First-principles data

Within vdW-DF-cx, Sc5Ga3N8 in Cmmm (remark: doubtful: it includes the strain energy of another functional's geometry) is found to have an energy of formation of -1.6 eV/atom.

WCo₃ in Pm3̄n was studied in DFT-r2SCAN, where its net moment equals 0.7 μB/atom.

C₂H₂N₄O₁₂ in P2₁/c was studied in DFT-r2SCAN, where its mean electron mass equals 7.79 m_e.

Within PET-OMat-S (machine-learned potential), MnLi₂SiTe₄ in I4̄2m is found to have a bulk modulus of 28 GPa.

SiH₃Cl in Cmc2₁ was studied in r2SCAN+rVV10, where its mean electron mass equals 0.73 m_e.

Within DFT-PBEsol, Zn₃STe₂ in P3m1 (ε_[11̄00] = -0.5%, uniaxial) (remark: doubtful: the gap is so narrow that the bands may be inverted) is found to have a hole mass (harmonic mean over directions) of 0.229 m_e.

Within r2SCAN+D3(BJ), C₂H₇N₃S₂ in P1̄ (at 1 GPa) is found to have a lattice constant a of 4.562 Å, a lattice constant b of 6.926 Å, a lattice constant c of 8.415 Å, a density of 1.766 g/cm³, a mean distance to the nearest neighbour of 1.191 Å and a shortest distance from N to its first shell of neighbours of 1.028 Å.

Within DFT-r2SCAN, Sn₂BiSbSe₅ in Cmc2₁ is found to have an energy of formation of -0.3 eV/atom.

WCu₃ in I4/mmm was studied in BEEF-vdW, where its volume equals 13 Å³/atom.

Within Stillinger-Weber (force field), ZnSe in P6₃mc (ε_[112̄0] = -2.4%, uniaxial) is found to have an energy relative to the unstrained cell of 2.941 meV/atom and a uniaxial stress, positive in tension of -1.756 GPa.

MgZrNi₂ in P4₂/mmc was studied in DFT-r2SCAN, where its density equals 6.334 g/cm³, its mean distance to the nearest neighbour equals 2.687 Å, its lattice constant a equals 6.216 Å and its lattice constant c equals 6.321 Å.

4H-Ge in P63/mmc (+3% shear strain between [11-20] and [1-100]) was studied in DFT-r2SCAN, where its onset of strong absorption (10 per μm) equals 1.777 eV, its extinction coefficient at 589 nm equals 1.200, its refractive index at 193 nm equals 1.028 and its extinction coefficient at 193 nm equals 2.732. When unstrained Ge (Fd-3m) is measured, the refractive index is 4.05 (at 3000 nm, 293 K).

AgBiS₂ in R3̄m was studied in r2SCAN+D3(BJ), where its theoretical band gap equals 0.7 eV. Measurements on AgBiS2 (alloy, Fm-3m) find a band gap of 0.79 eV (photothermal deflection spectroscopy).

Within DFT-r2SCAN, Sc₂InSe in R3̄m (ε_[112̄0] = +1.5%, uniaxial) is found to have a lattice constant a of 3.697 Å, a lattice constant c of 22.70 Å, a density of 5.210 g/cm³, a mean distance to the nearest neighbour of 2.778 Å, a shortest distance from In to its first shell of neighbours of 3.029 Å and a longest distance from In to its first shell of neighbours of 3.033 Å.

CsCaI3 in Cmcm was studied in DFT-PBEsol, where its volume equals 42 Å³/atom.

HfPd5 in Cmmm (on the lattice of MoPd5) was studied in DFT-r2SCAN, where its density of states within about 0.2 eV of the Fermi level equals 0.361 states/eV per atom.